Computed values

Cs15RbTa8I48 (F-43m) by r²SCAN+rVV10 => bulk modulus 14 GPa
orthorhombic Sc2IrCd (No. 47) by r²SCAN => bulk modulus 102 GPa
Zr8O2N (P-3m1) by r²SCAN => bulk modulus 128 GPa
orthorhombic Ti63Bi (No. 42) by GGA-PBEsol => bulk modulus 119 GPa
orthorhombic LaInO3 (Pnma) by r²SCAN+rVV10 => bulk modulus 164 GPa
monoclinic La2CrO6 (No. 15) by r²SCAN => bulk modulus 109 GPa
tetragonal Ta3W2 (No. 139) by r²SCAN => bulk modulus 241 GPa; vs observed: Ta0.6W0.4 (alloy, Im-3m): bulk modulus = 237.9 GPa (298 K, ultrasonic pulse superposition)
orthorhombic CuGeAsSe (No. 31) by r²SCAN => bulk modulus 70 GPa
orthorhombic SrNb8O14 (No. 55) by r²SCAN => bulk modulus 190 GPa
orthorhombic Mg4HfN4 (No. 63) by r²SCAN => bulk modulus 133 GPa
Ba3FeSbO7 (I4mm) by r²SCAN+U => bulk modulus 102 GPa
rhombohedral BiInS2 (No. 166) by r²SCAN+rVV10 => bulk modulus 42 GPa
FeCo2Al8 (Immm) by r²SCAN => bulk modulus 130 GPa
Ni2Ir (Immm) by r²SCAN+rVV10 => bulk modulus 259 GPa
SrCu2Zn3 (Cmcm) by r²SCAN => bulk modulus 71 GPa
defect chalcopyrite CdGa2Se4 by r²SCAN => bulk modulus 38 GPa; vs observed: bulk modulus = 41.5 GPa (experimental value quoted from Grzechnik et al.)